We ran PBE+D3(BJ) on In3GaSe4 (Cm) and found that its reciprocal of the direction-averaged inverse hole effective mass is 0.123 m₀.
When the GaAlN2 (11-20) surface (P3m1, trigonal) (9.4 Å film) is calculated with PET-OMAD-S (machine-learned potential), the surface formation energy is 2.08 J/m2.
We ran LDA on NiTe2 (C2/m, monoclinic) (under -0.75% of biaxial strain in the (10-10) plane) and found that its DOS near EF (about ±0.4 eV) is 0.528 states/eV per atom.
We ran PBE+D3(BJ) on a neutral Ga-on-Zn antisite in InGaZnO4 (R3m) (28-atom cell, from the pure elements) (remark: doubtful: it includes the strain energy of another functional's geometry) and found that its formation enthalpy is -0.01 eV.
When TaMo2 (Cmcm, orthorhombic) is calculated with PBEsol (remark: without LO-TO splitting), the maximum zone-center phonon frequency (no LO-TO splitting) is 250 cm-1.
When the point defect V_S⁰ in molybdenite (MoS2) (P6_3/mmc, hexagonal) (under +1% of biaxial strain in the (0001) plane, 24-atom cell) is calculated with HSE06, the computed widest band gap in the vicinity of the Fermi level is 0.570 eV and the computed electronic gap between occupied and empty levels is 0.570 eV.
We ran PBE0 on the point defect V_Pt⁰ in half-Heusler YPtBi (24-atom cell) (remark: doubtful: the k-mesh, or the interpolation on it, may be too coarse) and found that its computed widest band gap in the vicinity of the Fermi level is 0.610 eV and its computed electronic gap between occupied and empty levels is 0.610 eV.
When W3S4Se2 (Cm, monoclinic) is calculated with GFN1-xTB (tight binding), the G_VRH is 43.05 GPa, the Hill Young's modulus EH is 104.8 GPa and the Poisson's ratio (Hill) is 0.217.
We ran PBEsol on the LiC (0 1 0) surface (Immm, orthorhombic) (4.8 Å film) and found that its surface formation energy is 0.85 J/m2.
We ran optB88-vdW on the point defect As_S in a sheet of Hf3Se5S (1 in 4) (remark: doubtful) and found that its electron work function is 6.01 eV.
When NiSe (P4/nmm, tetragonal) is calculated with PBE+D3(BJ), the lattice constant a is 3.592 Å, the lattice constant c is 5.168 Å, the density is 6.856 g/cm^3, the mean distance to the closest neighbouring atom is 2.357 Å and the mean layer spacing is 5.168 Å. Measurements on NiSe (phase not stated) find a density of 7.2 g/cm³ (300 K).
When a (110)-oriented slab of Ta (about 14 Å thick, with Mo for the outermost Ta) is calculated with PBE, the DOS near EF (about ±0.2 eV) is 1.175 states/eV per atom.
When the VO2 (0 1 0) surface (Pnma, orthorhombic) (3.9 Å film) is calculated with PBE, the surface formation energy is 0.28 J/m2.
When an ultrathin sheet of InGaSSe (P3m1, trigonal) (1 layer) is calculated with PBE+D3(BJ), the E_vac − E_CBM is 4.50 eV.
We ran rev-vdW-DF2 on the β-Sn3N4 (0001) surface (8.6 Å film) and found that its E_vac − E_VBM is 5.89 eV. Experiment gives Sn3N4 (Fd-3m) an ionisation energy of 5.9 eV (film).
We ran r²SCAN on In2SbAs (P-4m2, tetragonal) and found that its lattice constant a is 4.481 Å and its lattice constant c is 6.338 Å.
We ran LDA on the point defect Ge_P in Al3PAs2 (P3m1, trigonal) (under +1.2% of biaxial strain in the (0001) plane ({111} on the underlying cubic axes), 1 in 4) (remark: doubtful) and found that its total magnetization of the cell is 0.165 Bohr magnetons and its largest local magnetic moment (spin contribution) is 0.020 Bohr magnetons.
We ran SevenNet-l3i5 (machine-learned potential) on Sn2SiGeO8 (P1) and found that its K0 is 19 GPa.
We ran PBE+D3(BJ) on an ultrathin sheet of NbSnS4 (P2/m, monoclinic) (4 layers) and found that its DOS near EF (about ±0.2 eV) is 0.434 states/eV per atom.
We ran PBEsol on the PtPdSe2S2 (0 0 1) surface (P2_1/c, monoclinic) (5.6 Å film) and found that its mean distance to the closest neighbouring atom is 2.284 Å, its distance between the top and bottom atomic planes of the slab is 4.022 Å and its smallest interatomic separation is 2.137 Å.
We ran PBEsol on Ni4FePt3 (I4/mmm, tetragonal) and found that its magnetization M is 0.84 μB per atom.
We ran AM05 on NbReSi (P31m, trigonal) and found that its DOS near EF (about ±0.4 eV) is 0.588 states/eV per atom.
We ran LDA on an ultrathin sheet of SnCuO2 (remark: doubtful) and found that its electron work function is 5.55 eV.
We ran LDA on Sn4S6TeSe (R3m, rhombohedral) and found that its ΔHf is -0.40 eV/atom.
We ran rev-vdW-DF2 on the point defect V_Sb⁰ in SnSb2Te4 (R-3m, rhombohedral) (28-atom cell) and found that its computed widest band gap in the vicinity of the Fermi level is 0.398 eV and its computed electronic gap between occupied and empty levels is 0.000 eV.
When the (11-20) surface of SrPtAs (P63/mmc) (10.7 Å film) is calculated with PW91, the computed energy band gap is 0.00 eV. Experiment gives bulk SrPtAs (P63/mmc) a band gap of 0 eV (a metal, no gap).
When the SnGeO4 (1 1 0) surface (I4_1md, tetragonal) (4.7 Å film) is calculated with MACE-MPA-0+D3(BJ) (machine-learned potential), the surface formation energy is 1.18 J/m2.
When the (11-20) surface of delafossite AgInO2 (R-3m) (6.6 Å film) is calculated with HSEsol, the E_vac − E_VBM is 5.94 eV.
When SnSiO4 (Pc) is calculated with PBEsol, the static dielectric constant κ is 5.3.
When Si6CN7 (Pm, monoclinic) (close pair) is calculated with PBEsol, the total magnetization of the cell is 2 Bohr magnetons, the largest local magnetic moment (spin contribution) is 0.379 Bohr magnetons and the pair interaction energy (negative = attractive) is -0.063 eV.
When KNbS2 (P6_3/mmc, hexagonal) is calculated with PBEsol, the cell volume per atom is 19.5 Å³ per atom. Experiment gives KNbS2 (P63/mmc) a volume of 19.65 Å³/atom (diffraction).
When ScGa3O6 (R3, rhombohedral) is calculated with GW (G0W0 from PBEsol), the computed energy band gap is 5.10 eV.